Simulation summary

optB86b-vdW+U gives zincochromite (zinc chromite) (+2.4% biaxial strain in the (001) plane, other dimensions held) (remark: not the ground state) a net magnetic moment of 0.86 μB per atom.
DFT (r2SCAN) predicts that S10 Sn4 Ta1 [P-3m1] (+1.6% uniaxial strain along [1-100], other dimensions held) has a density of states within about 0.4 eV of the Fermi level of 0.170 states/eV per atom.
DFT (r2SCAN) gives Ru4HfNbSi4 [P4/mmm] a formation energy of -0.60 eV per atom.
DFT (r2SCAN) gives Ge1 Hf2 O8 Si1 [Cmm2] a mean electron effective mass of 0.76 electron masses.
DFT (PBE) predicts that In1 N3 Y2 [I4/mmm] has a volume of 14.3 Å³ per atom.
DFT (PBEsol) gives Ba2 O6 Sn1 Zr1 [Fm-3m] (remark: without LO-TO splitting) a highest zone-center phonon frequency of 771 cm⁻¹.
DFT-LDA gives half-Heusler MgPtSb [F-43m] a volume of 20.5 Å³ per atom.
DFT (PBE) predicts that F6 Ge1 K1 Rb1 [P3m1] has a calculated smallest direct gap of 5.842 eV.
DFT (PBEsol) predicts that Co4 Ge1 Si3 [R3] has a formation energy of -0.61 eV per atom.
SevenNet-l3i5 (machine-learned potential) predicts that Co1 Ru1 Si4 [P4/mmm] (remark: doubtful: it relaxed to a cell whose proportions differ from the given one's by over 8%) has a formation energy of -0.44 eV per atom.
SevenNet-0 (machine-learned potential) predicts that In2 O5 Zn2 [P63/mmc] has an elastic constant C44 of 38.29 GPa, a Poisson's ratio (Hill average) of 0.365, a longitudinal speed of sound in a polycrystal of 5.626 km/s, a transverse speed of sound in a polycrystal of 2.597 km/s and an elastic Debye temperature of 365.9 K.
DFT (PBE) gives α-iron (at 2 GPa) a net magnetic moment of 2.22 μB per atom. Experimentally, Fe (bcc, Im-3m) at ambient pressure has a saturation moment per atom of 2.2 μB (0 K).
rev-vdW-DF2 gives Ge2Si3C3Sn2 [R3m] a lattice constant a of 3.288 Å, a lattice constant c of 53.62 Å, a density of 4.991 g/cm³ and a mean distance to the nearest neighbour of 2.089 Å.
DFT-LDA predicts that Co3 Cr3 Ir2 [P-6m2] has a density of states within about 0.2 eV of the Fermi level of 1.030 states/eV per atom.
PBE+D3(BJ) predicts that S1 Se1 W1 [P-3m1] (+1.5% shear strain between [1-100] and [11-20]) has a calculated smallest direct gap of 1.712 eV. Experiment gives S1 Se1 W1 (alloy, P63/mmc) an optical gap of 1.77 eV (1 layer, micro-photoluminescence peak).
DFT (PBE) gives Zn2ScAl3O8 [R-3m] (remark: doubtful: it includes the strain energy of another functional's geometry) a formation energy of -2.64 eV per atom.
DFT (PBE) gives Ge6 Mo5 Pb1 [P3m1] a formation energy of 0.39 eV per atom.
DFT (PBE) gives Mo2Ir2NiSi4 [P3m1] (on the lattice of Mo2Co2NiSi4) a density of states within about 0.2 eV of the Fermi level of 0.450 states/eV per atom.
DFT (r2SCAN) gives Ba2 O6 Ru1 Sn1 [P4/mmm] (+1% biaxial strain in the (001) plane) a density of states within about 0.2 eV of the Fermi level of 0.202 states/eV per atom.
DFT (r2SCAN) predicts that PdSe (palladium(II) selenide) [P63/mmc] has a mean Fermi velocity of 4.503 10⁵ m/s.
PET-OMAD-S (machine-learned potential) predicts that As1 In3 P2 [P3m1] has a volume of 26.3 Å³ per atom.
LAK predicts that PbTaCSn [R3m] (remark: doubtful: it includes the strain energy of another functional's geometry) has a formation energy of 0.53 eV per atom.
PBE+U predicts that Ag1 F11 Pd1 V2 [P-1] has a net magnetic moment of 0.27 μB per atom.
DFT (PBE) gives an isolated sheet of S6 Sn2 Ti1 (+1.5% biaxial strain in its plane) a calculated smallest direct gap of 0.971 eV.